Calculated properties

Task: estimate the DFT (LDA) result for ScAl2B3N6 (Amm2) (remark: doubtful).
Answer: effective mass of electrons 1.32 m_e

Task: estimate the DFT (LDA) result for SiBC (P-6m2) (on the lattice of GaBC).
Answer: calculated bandgap energy 0.00 eV

Q: What does DFT-PBEsol give for a 2D sheet of Ta2NaS4?
A: The average nearest-neighbour interatomic distance is 2.509 Å, the thickness excluding van der Waals radii is 10.17 Å, the a is 3.344 Å and the ⟨d⟩ from the Na site to its 6 NNs is 2.787 Å.

Q: What does DFT-PBEsol give for Si2N2O (Imm2)?
A: The static ε_r is 6.3.
When Si2N2O (Cmc21) is measured, the static permittivity is 6.1 (ceramic, sintered with lithium oxide additive).

Task: estimate the rev-vdW-DF2 result for PbTiCl6 (R3) (+2% biaxial strain in the (0001) plane).
Answer: calculated smallest direct gap 2.078 eV

Q: What does PET-OMat-S (machine-learned potential) give for ordered ZnS0.5Se0.5 (P3m1) (+1.5% uniaxial strain along [11-20], other dimensions held) (remark: without LO-TO splitting)?
A: The top zone-centre optical mode is 279 1/cm.

Q: What does DFT-PBEsol give for a 2D sheet of MoZrSe4 (+1% uniaxial strain in its plane, at right angles to a shortest lattice vector) (remark: doubtful: the cell may not be fully relaxed)?
A: The a is 3.420 Å, the average nearest-neighbour interatomic distance is 2.570 Å, the thickness excluding van der Waals radii is 3.458 Å, the smallest first-neighbour distance of zirconium is 2.637 Å, the distance from Zr to its farthest first-shell neighbor is 2.727 Å and the in-plane transverse strain is -0.219 %.

Task: estimate the r²SCANh result for ordered YSc0.5In0.5N2 (Pmmm) (+2.25% shear strain between [100] and [010]).
Answer: calculated bandgap energy 1.66 eV

Task: estimate the DFT-r2SCAN result for scandium oxide (R-3c) (at 4 GPa).
Answer: effective mass of electrons 1.69 m_e

Q: What does DFT-PBE give for iron disilicide (P4/mmm)?
A: The lowest optical phonon frequency at Γ (imaginary shown as negative) is 221.9 1/cm.

Q: What does PBE0@PBE give for ordered W0.5Mo0.5SSe (P3m1) (+1.5% biaxial strain in the (0001) plane)?
A: The calculated smallest direct gap is 2.617 eV.
In the lab, W0.5Mo0.5SSe (alloy, P63/mmc) shows an optical gap of 1.74 eV (nanostructure, UV-Vis absorbance).

Q: What does PBE+D3(BJ) give for ReMo3S8 (Pmm2)?
A: The E_f is -0.87 eV per atom.